First-principles data

formula	space group	case	theory	result	measured
Zr5Ru	Cmmm, orthorhombic	-	DFT-HSE06	density of states within about 0.2 eV of the Fermi level 0.700 states/eV per atom	-
NiPtCu8	P2/m, monoclinic	-	DFT-PBEsol	density of states within about 0.2 eV of the Fermi level 0.406 states/eV per atom; shear modulus (Hill average) 71.07 GPa; Young's modulus (Hill average) 189.2 GPa; Poisson's ratio (Hill average) 0.331; longitudinal speed of sound in a polycrystal 5.093 km/s; transverse speed of sound in a polycrystal 2.560 km/s	-
MgTe	R-3m, rhombohedral	under uniaxial strain of -1% in the [11-20] direction	r2SCAN+D3(BJ)	volume 32.7 Å³ per atom	unstrained MgTe (P63mc): volume 32.42 Å³/atom (diffraction)
cubic double perovskite Pb2InNbO6	-	-	DFT-r2SCAN	calculated smallest direct gap 3.021 eV	-
In3ScO6	R-3, rhombohedral	at the lattice parameters of Y3ScO6	DFT-r2SCAN	mean distance to the nearest neighbour 2.166 Å; mean distance from the In site to its 6 nearest neighbours 2.271 Å	-
ordered Ta0.5Nb0.5OBr2I	Cm, monoclinic	+1.6% [001] uniaxial strain, lateral dimensions fixed	r2SCAN+rVV10	energy relative to the unstrained cell 0.542 meV/atom; uniaxial stress, positive in tension 0.378 GPa	-
ordered InP0.5As0.5	R-3m, rhombohedral	-	DFT-r2SCAN	volume 27.4 Å³ per atom	-
Ti2Hf2CN3	Imm2	-	PET-OMat-S (machine-learned potential)	lowest optical phonon at the zone centre (negative if imaginary) 156.1 cm⁻¹	-